Computed values

formula & space group & system & theory & result & lab value \\
\hline
ordered Ga₀.₂Al₀.₈As₀.₂Sb₀.₈ & Imm2 & - & HSEsol & calculated band gap 1.23 eV & - \\
PbSnS₂ & Pmmm & neutral Sn_Pb center (site 1 of 2), supercell size: 24 atoms, reference: pure elements & PET-MAD-S 1.6 (machine-learned potential) & formation energy 0.59 eV & - \\
AlGaLa & P6₃/mmc & Pb_Ga center, substituted fraction x = 1/8 & r2SCAN meta-GGA & lattice constant a 4.382 Å; lattice constant c 9.058 Å; mean distance from the doped site to its 3 nearest neighbours 2.683 Å; change in volume per atom 1.577 % & - \\
Sb₂Te₃ & P-3m1 & 2D sheet, 1 monolayer & HISS & calculated band gap 1.24 eV & bulk Sb2Te3 (layered quintuple-layer structure, R-3m): band gap = 0.2 eV (scanning tunneling spectroscopy) \\